Computed values

DFT (LDA) run on ilmenite-type MgGeO3 (space group R-3), +0.75% uniaxial strain along [11-20] (remark: doubtful) finished: directional harmonic mean hole mass ⟨1/mh*⟩⁻¹ = 1.964 m_0
MS2 run on TiSiO4 (space group C2), -1% biaxial strain in the (001) plane (remark: doubtful) finished: electron band mass = 5.33 m_0
DFT (r2SCAN) run on SrCaRu2O6 (space group Imm2), -0.75% uniaxial strain along [100] finished: maximum distance from Ru to its first-shell neighbors = 2.004 Å, average transverse strain = 0.213 %
PET-OMAD-S (machine-learned potential) run on HfTa2C3 (space group Immm), -1.5% biaxial strain in the (001) plane finished: atomic volume = 11 Å3/atom
PBE0@PBE run on MgZnO2 (space group P-6m2) finished: computed band gap Eg = 3.8 eV [experiment: MgZnO2 (alloy, P63mc): band gap 4.5 eV (film)]
PET-OMAD-S (machine-learned potential) run on K2Zn3P2I2 (space group Ima2) (remark: doubtful) finished: frequency of the lowest Γ-point optical mode (negative values denote imaginary frequencies) = 31.43 1/cm
DFT-PBEsol run on cubic PbTiO3 (space group Pm-3m) finished: computed band gap Eg = 1.6 eV
DFT-PBE run on PbCdTe2 (space group Pmn2_1) finished: atomic volume = 35 Å3/atom
DFT-PBEsol run on Mg5HgSTe2Se3 (space group Cm), -2.4% biaxial strain in the (100) plane finished: computed direct gap Eg,dir = 1.228 eV
GLLB-SC run on Mg3Be3Zn2S8 (space group C2/m) finished: directional harmonic mean hole mass ⟨1/mh*⟩⁻¹ = 0.842 m_0
r2SCAN+D3(BJ) run on trigonal Se, -1.5% uniaxial strain along [11-20] finished: atomic volume = 27 Å3/atom [experiment: unstrained Se (P3121): volume 27.26 Å³/atom (diffraction)]
PET-OMat-S (machine-learned potential) run on spinel Sn3N4 (space group Fd-3m) finished: atomic volume = 14 Å3/atom